First-principles data

CuPt-ordered In0.5Al0.5P (R3m, rhombohedral), (11-20) surface plane, thickness t = 4.0 Å by HSE06@PBE => calculated energy gap 2.79 eV; vs measured: In0.5Al0.5P (alloy, F-43m): smallest direct gap 2.69 eV (film, 5 K)
Ge2 N4 Si1 (P21/m, monoclinic), (010) surface plane, thickness t = 7.5 Å by PET-MAD-S 1.6 (machine-learned potential) => surface formation energy 2.50 J/m^2
CoFe (Cmmm), (100) surface, 4.2 Å film by DFT (PBE) => work function φ 3.52 eV
ordered CaSn0.5Ge0.5, thin (010)-oriented layer, thickness t ≈ 9 Å (ordered-cell indices), Sr substitution at the outermost Ca sites by HSE06 hybrid DFT => calculated energy gap 0.00 eV
V3CrTe6 (R-3) by DFT (PBE) => ΔHf -0.29 eV per atom
Ba1 O8 P2 Sr2 (R-3m, rhombohedral), Y-on-Sr substitution, 1 of 4 replaced by DFT (PBE) => lattice constant c 20.46 Å, average bond length at the dopant site (10 nearest neighbors) 2.769 Å, relative change in volume per atom 1.088 %
As1 In3 P2 (Imm2, orthorhombic), (010) surface plane, thickness t = 6.4 Å by DFT (PBE) => average nearest-neighbour interatomic distance 2.579 Å, film thickness (nucleus to nucleus) 4.705 Å, shortest interatomic contact 2.546 Å
Ca1 Co4 Mg1 O8 (Amm2, orthorhombic) by r²SCAN+rVV10 => ΔHf -1.81 eV per atom
Cd3 Hg1 Mg1 Se5 (Cm, monoclinic) by PET-OMat-S (machine-learned potential) => shear modulus (VRH average) 15.24 GPa, Hill Young's modulus EH 40.98 GPa, highest phonon frequency at q = 0 for the cell used in the calculation 267.1 1/cm, Poisson's ratio (Voigt–Reuss–Hill average) 0.345, polycrystalline longitudinal elastic wave velocity vl 3.452 km s⁻¹, transverse wave speed cT in a polycrystalline solid 1.681 km s⁻¹
ordered Si0.875Ge0.125 (R3, rhombohedral) by r2SCAN meta-GGA => ΔHf 0.20 eV per atom
As1 Ga3 P2 (P3m1, trigonal), neutral P antisite on the Ga site (next to 3 As and 1 P), supercell size: 24 atoms by DFT (PBEsol) => avg. 1NN radial relaxation around the defect (+ outward, − inward) 0.009 Å, maximum atomic displacement in the host lattice 0.080 Å
NbCoSn half-Heusler, (110) surface plane, thickness t = 10.4 Å by PET-OMat-S (machine-learned potential) => surface formation energy 1.91 J/m^2